Calculated properties

Q: What does r2SCAN give for AuInMn<sub>2</sub> in P4/mmm?
A: The total magnetic moment per atom is 0.00 Bohr magnetons per atom.

Q: What does GFN1-xTB (tight binding) give for ordered In<sub>0.125</sub>Ga<sub>0.875</sub>P in P3m1 (+2% biaxial strain in the (0001) plane)?
A: The volume per atom is 23.5 Å^3/atom.

Task: estimate the r2SCAN result for O<sub>9</sub>Pb<sub>3</sub>SnZr<sub>2</sub> in Cm.
Answer: E<sub>form</sub> -2.39 eV/atom

Q: What does SevenNet-0 (machine-learned potential) give for Ge<sub>4</sub>Ni<sub>3</sub>Ru in Pm (remark: doubtful: it relaxed to a cell whose proportions differ from the given one's by over 8%)?
A: The volume per atom is 14.1 Å^3/atom.

Task: estimate the HSEsol result for Pb<sub>3</sub>S<sub>6</sub>W in Fm-3m (on the lattice of Ba3WS6).
Answer: computed smallest direct gap 0.256 eV

Q: What does GFN1-xTB (tight binding) give for gallium arsenide in P6<sub>3</sub>/mmc?
A: The isotropic shear modulus μ (Hill approximation) is 16.40 GPa, the modulus of elasticity (Hill average) is 45.41 GPa, the energy relative to zinc blende is 257.4 meV atom⁻¹, the Poisson's ratio (Voigt–Reuss–Hill average) is 0.385, the v<sub>L</sub> (polycrystal) is 3.797 km s⁻¹ and the polycrystalline shear wave velocity is 1.644 km s⁻¹.
Measurements on GaAs (F-43m) find a shear modulus of 46.6 GPa, a Young's modulus of 117 GPa, a longitudinal speed of sound of 5150 m/s and a transverse speed of sound of 3.35 km/s (300 K). Measurements on GaAs (sphalerite, F-43m) find a Poisson's ratio of 0.29.

Q: What does LDA give for CCa<sub>3</sub>Se in Pm-3m (on the lattice of Ca3CTe)?
A: The computed energy gap is 0.00 eV.

Q: What does PBE+U give for FeZn3Si2O8 in P21/c?
A: The volume per atom is 11.1 Å^3/atom.

Task: estimate the MACE-MPA-0 (machine-learned potential) result for Mg<sub>2</sub>O<sub>12</sub>Sb<sub>3</sub>Ta in Cmm2 (remark: without LO-TO splitting).
Answer: highest-frequency Γ mode without LO–TO splitting 793 cm^-1

Q: What does PBEsol give for TiNbGeSi₃ in #5 (ε_[100] = +1%, uniaxial)?
A: The total density of states (TDOS) at E<sub>F</sub> is 0.249 states/eV per atom, the E<sub>strained</sub> − E<sub>unstrained</sub> is 1.431 meV atom⁻¹ and the uniaxial stress (tension positive) is 3.198 GPa.

Q: What does vdW-DF give for FeMnSSe in R3m (-1.2% biaxial strain in the (10-10) plane)?
A: The electronic DOS in a window of about ±0.2 eV centered on the Fermi energy is 0.452 states/eV per atom, the average band velocity magnitude at E<sub>F</sub> is 3.042 10⁵ m/s, the spin polarization around the Fermi energy is 53.44 % and the largest atomic spin magnetic moment is 3.630 μB.

Q: What does PBE give for Ba<sub>2</sub>HfO<sub>4</sub> in I4/mmm?
A: The volume per atom is 17.1 Å^3/atom.

Q: What does PBEsol give for GeIr<sub>3</sub>LaSi in P-6m2?
A: The electronic DOS in a window of about ±0.4 eV centered on the Fermi energy is 0.289 states/eV per atom.

Q: What does HSE06 give for a sheet of Pt<sub>2</sub>Se<sub>6</sub>Sn (on the lattice of SnPt2S6)?
A: The computed energy gap is 1.39 eV.

Task: estimate the PET-OMat-S (machine-learned potential) result for zinc germanium nitride in R-3m.
Answer: volume per atom 9.9 Å^3/atom
Experiment gives ZnGeN2 (Pna21) a volume of 11.40 Å³/atom (diffraction).

Task: estimate the PBEsol result for GaAl4P5 in Cm (remark: doubtful).
Answer: effective mass of electrons 0.33 mₑ

Task: estimate the PET-OMat-S (machine-learned potential) result for TiSi in Cmmm (at 7.5 GPa) (remark: without LO-TO splitting).
Answer: highest-frequency Γ mode without LO–TO splitting 393 cm^-1

Task: estimate the PET-OMat-S (machine-learned potential) result for CGa<sub>2</sub>S in R3m (remark: without LO-TO splitting).
Answer: highest-frequency Γ mode without LO–TO splitting 599 cm^-1

Q: What does PBEsol give for Cu<sub>2</sub>Sn<sub>2</sub>Th in P4/nmm (+2% biaxial strain in the (001) plane)?
A: The volume per atom is 20.5 Å^3/atom.

Q: What does PBE give for Ag<sub>6</sub>LuY in R-3m?
A: The computed energy gap is 0.00 eV.

Task: estimate the PBE result for Ge<sub>2</sub>Ni<sub>3</sub>PdSi<sub>2</sub> in Pm.
Answer: volume per atom 13.7 Å^3/atom

Task: estimate the SCAN result for hafnium disilicide in Fm-3m.
Answer: electronic DOS in a window of about ±0.2 eV centered on the Fermi energy 0.781 states/eV per atom, average band velocity magnitude at E<sub>F</sub> 4.398 10⁵ m/s and E − E(Cmcm) 853.1 meV atom⁻¹

Task: estimate the MACE-MPA-0 (machine-learned potential) result for FeMg<sub>2</sub>O<sub>6</sub>V in P4/mmm.
Answer: volume per atom 11.0 Å^3/atom

Q: What does PBEsol give for Ge<sub>3</sub>Si<sub>2</sub>Sn in I-4m2 (-0.75% biaxial strain in the (001) plane)?
A: The E<sub>strained</sub> − E<sub>unstrained</sub> is 1.122 meV atom⁻¹ and the average of the two in-plane principal stresses (tension taken as positive) is -0.958 GPa.

Q: What does LDA give for a sheet of ordered CoCl<sub>1.5</sub>Br<sub>1.5</sub>?
A: The lowest ω<sub>opt</sub>(Γ) (< 0 if imaginary) is 91.32 cm^-1.

Task: estimate the CHGNet 0.3.0 (machine-learned potential) result for O<sub>6</sub>Si<sub>2</sub>Sn in C2 (-0.75% biaxial strain in the (001) plane).
Answer: volume per atom 15.5 Å^3/atom

Q: What does HSE03 give for BiHfNaO<sub>6</sub>Ti in F-43m?
A: The computed energy gap is 2.31 eV.

Task: estimate the PET-OMAD-S+D3(BJ) (machine-learned potential) result for Sb2Te3 in R-3m.
Answer: elastic stiffness coefficient c<sub>44</sub> 39.40 GPa and Poisson's ratio (Voigt–Reuss–Hill average) 0.308

Q: What does RPBE give for ordered PbS<sub>0.75</sub>Se<sub>0.125</sub>Te<sub>0.125</sub> in R-3m (remark: doubtful: it includes the strain energy of another functional's geometry)?
A: The E<sub>form</sub> is -0.50 eV/atom.

Task: estimate the PBE+D3(BJ) result for ordered W<sub>0.5</sub>Mo<sub>0.5</sub>Se<sub>0.5</sub>Te<sub>1.5</sub> in Pm.
Answer: volume per atom 23.3 Å^3/atom

Q: What does PBE give for ordered Sn<sub>0.5</sub>Si<sub>0.5</sub>Se<sub>2</sub> in C2 (-4.5% biaxial strain in the (010) plane)?
A: The effective mass of electrons is 0.42 mₑ.

Task: estimate the vdW-DF2 result for Al<sub>4</sub>Pt<sub>3</sub>Rh in R3.
Answer: computed energy gap 0.00 eV